Simulation summary

Task: estimate the PET-MAD-S 1.6+D3(BJ) (machine-learned potential) result for Sr$_2$NH (#166).
Answer: formation energy -0.83 eV atom⁻¹

Task: estimate the DFT (PBEsol) result for a (1 1 0)-oriented surface of scandium nickel antimonide ScNi$_2$Sb (#225) (6.5 Å film).
Answer: work function φ 3.99 eV

Q: What does DFT (PBEsol) give for Nb2C (P-3m1)?
A: The cell length a is 3.110 angstrom, the cell parameter along the c axis is 4.948 angstrom, the density ρ is 7.926 g/cm3, the mean nearest-neighbour (NN) spacing is 2.181 angstrom and the mean bond length at the Nb site for 3-fold coordination is 2.181 angstrom.
As measured, it has a = 3.128, c = 4.974 Å (Mo2C type, pseudohexagonal) and a density of 7.85 g/cm³ (Mo2C type, x-ray).

Q: What does DFT (r2SCAN) give for the neutral bismuth vacancy (V$_{\mathrm{Bi}}$) in cadmium aluminum bismuth oxide Cd$_2$AlBiO$_6$ (#146) (40-atom cell)?
A: The mean outward displacement of first-shell atoms from the defect site is 0.188 angstrom and the maximum host-atom displacement is 0.322 angstrom.

Task: estimate the DFT (r2SCAN) result for a (1 1 0)-oriented surface of Ir$_2$Ni$_5$Ga intermetallic (#69) (8.3 Å film).
Answer: work function φ 5.17 eV

Q: What does DFT (r2SCAN) give for the (100) surface of Ra2TeF2 (I4/mmm) (6.6 Å film)?
A: The mean nearest-neighbour (NN) spacing is 2.794 angstrom, the distance between the top and bottom atomic planes of the slab is 4.434 angstrom and the shortest interatomic contact is 2.523 angstrom.

Q: What does hybrid DFT (HSE06) give for a (1 0 0)-oriented surface of francium thallium chloride FrTl$_2$Cl$_3$ (#139) (4.7 Å film)?
A: The EA is 1.50 eV.

Q: What does hybrid DFT (HSE06) give for the (10-10) surface of TaNiGa (P-62m) (16.3 Å film) (remark: doubtful: it includes the strain energy of another functional's geometry)?
A: The surface energy per unit area is 2.83 J m-2.

Task: estimate the DFT (PBEsol) result for BaCdAsF (#129).
Answer: cell length a 4.380 angstrom, cell parameter along the c axis 9.462 angstrom, density ρ 6.289 g/cm3, mean nearest-neighbour (NN) spacing 2.701 angstrom and shortest interatomic contact 2.640 angstrom
Experiment gives BaCdAsF (P4/nmm) a = 4.401 Å (powder).

Task: estimate the PBEsol+D3(BJ) result for a two-dimensional (2D) nanosheet of SnTeS$_4$ (#10) (1 layer).
Answer: IP 5.91 eV

Task: estimate the DFT (r2SCAN) result for CuIr$_3$In$_8$ intermetallic (#221).
Answer: incompressibility 105 GPa

Q: What does DFT (r2SCAN) give for a substitutional vanadium dopant in fcc Cu (12.5% V)?
A: The cell length a is 3.636 angstrom, the ⟨d$_{NN}$⟩ (dopant site, 12-fold coordination) is 2.571 angstrom and the ΔV/V (per-atom volumes) is 5.160 %.

Task: estimate the DFT (PBEsol) result for a germanium substitutional on iron (Ge$_{\mathrm{Fe}}$) in FeCo$_2$Ga intermetallic (#225) (1 in 8).
Answer: substitution energy E$_{sub}$ -0.04 eV

Task: estimate the DFT (PBEsol) result for the barium tin telluride BaSn$_2$Te$_3$ (#15).
Answer: incompressibility 30 GPa

Task: estimate the r2SCAN+D3(BJ) result for the (11-20) surface of RbLaSe2 (R-3m) (4.4 Å film).
Answer: surface energy per unit area 0.58 J m-2

Q: What does DFT (PBEsol) give for In$_2$BiSe$_3$S (#12)?
A: The formation energy is -0.40 eV atom⁻¹.

Q: What does DFT (LDA) give for a (10$\bar{1}$0)-oriented film of Y$_3$NiIn$_5$ intermetallic (about 13 Å thick (on the ordered crystal's own axes), with Ga for the outermost In)?
A: The work function φ is 3.40 eV.

Q: What does r2SCAN+SOC give for the Ba$_2$Ir$_2$BGe$_2$ (0 1 0) surface (#12) (8.6 Å film)?
A: The DOS within ~0.2 eV of E$_F$ is 0.450 states/eV per atom.

Q: What does hybrid DFT (HSE06) give for an aluminum substitutional on cadmium (Al$_{\mathrm{Cd}}$) (next to 1 S, 1 Se and 2 Te) in Cd$_4$SSe$_2$Te (#28) (1 in 16)?
A: The calculated largest E$_g$ near the Fermi energy is 1.315 eV and the calculated energy separation between the highest filled and lowest empty states is 0.000 eV.

Q: What does HISS give for a (100)-oriented film of nickel germanide Ni$_3$Ge (about 9 Å thick, with Pd for the outermost Ni)?
A: The work function φ is 4.87 eV.

Q: What does r2SCAN+rVV10 give for the Cd$_3$S$_2$Te (11$\bar{2}$0) surface (#156) (4.3 Å film)?
A: The calculated smallest direct gap is 2.439 eV.

Task: estimate the DFT (r2SCAN) result for an arsenic substitutional on germanium (As$_{\mathrm{Ge}}$) in tantalum germanide TaGe (#198) (1 in 16).
Answer: cell length a 5.107 angstrom, ⟨d$_{NN}$⟩ (dopant site, 13-fold coordination) 2.934 angstrom and ΔV/V (per-atom volumes) -0.075 %

Q: What does SevenNet-l3i5 (machine-learned potential) give for Rh$_4$Cu$_3$NiAl$_4$ intermetallic (#38)?
A: The Debye temperature derived from elastic moduli is 229.7 K.

Q: What does SCAN+rVV10 give for the neutral sulfur vacancy (V$_{\mathrm{S}}$) (next to 1 Nb and 2 Ta) in tantalum niobium molybdenum sulfide Ta$_2$NbMoS$_8$ (#25) (24-atom cell, from the pure elements) (remark: doubtful: it includes the strain energy of another functional's geometry)?
A: The energy of formation is 2.60 eV.

Task: estimate the DFT (r2SCAN) result for a neutral Ru vacancy (6-fold site) in Ta6Ru7 (R-3m) (52-atom cell).
Answer: mean outward displacement of first-shell atoms from the defect site -0.223 angstrom and maximum host-atom displacement 0.240 angstrom

Task: estimate the SevenNet-0 (machine-learned potential) result for a (1 0 0)-oriented surface of MoPtNi$_2$ intermetallic (#119) (7.3 Å film).
Answer: surface energy per unit area 2.08 J m-2

Q: What does DFT (r2SCAN) give for the neutral magnesium vacancy (V$_{\mathrm{Mg}}$) in LiMgCl$_2$Br (#11) (30-atom cell, from the pure elements)?
A: The energy of formation is 7.50 eV.

Q: What does r2SCAN+rVV10 give for neutral scandium on the nickel site (Sc$_{\mathrm{Ni}}$) in MgSc$_2$Ni intermetallic (#123) (32-atom cell)?
A: The DOS within ~0.4 eV of E$_F$ is 0.773 states/eV per atom.

Task: estimate the DFT (PBEsol) result for a mercury substitutional on indium (Hg$_{\mathrm{In}}$) in CuAu-ordered CuInS$_2$ (#115) (1 in 8).
Answer: substitution energy E$_{sub}$ 1.11 eV

Task: estimate the HISS result for a (1 1 1)-oriented surface of hafnium indium sulfide Hf$_6$In$_2$S (#225) (21.0 Å film) (remark: doubtful: it includes the strain energy of another functional's geometry).
Answer: surface energy per unit area 2.15 J m-2

Task: estimate the r2SCAN+SOC result for perovskite SrIrO3 (Pnma).
Answer: calculated band gap E$_g$ 0.00 eV
Experiment gives it a band gap of 0 eV (a metal, no gap).

Task: estimate the PET-OMat-S (machine-learned potential) result for MnFe$_2$Ni$_3$ intermetallic (#129).
Answer: volume per atom 11.3 Å3/atom